C4 Ta3 Ti1 [Pm3̄m], isolated Ag impurity; DFT-r2SCAN; enthalpy of solution of Ag: 4.63 eV; dissolution energy of silver at saturation: 4.63 eV; ΔV per Ag atom: 4.8 Å^3
O8 Sc2 V3 [C2/m], neutral vacant scandium site (Va_Sc), Sc-rich; DFT-r2SCAN; formation energy E_f: 7.7 eV
L12 Pt₃Sn; DFT-r2SCAN; average volume per atom: 16 Å^3/atom [measured: volume 16.00 Å³/atom (diffraction)]
Heusler Co₂FeGe(110); RPBE; RPBE molecular adsorption energy of H₂O: -0.19 eV
Cu1 Hf1 K1 S3(010) [Cmcm]; r²SCAN+rVV10 (remark: about 2.1 eV more on a face of like energy); electron affinity χ from a semilocal functional: 1.31 eV; VBM depth below vacuum (semi-local functional): 2.26 eV
O9 P2 Te2 [Cc]; r²SCAN+rVV10; magnetic moment per atom: 0.0 Bohr magnetons per atom
Ag8 In7 Nb1 Se8 Te8(010) [C2]; r²SCAN+rVV10; surface energy: 0.4 J/m2
SrPd4Si4 [I4/m]; DFT-r2SCAN; ΔEf: -0.7 eV atom⁻¹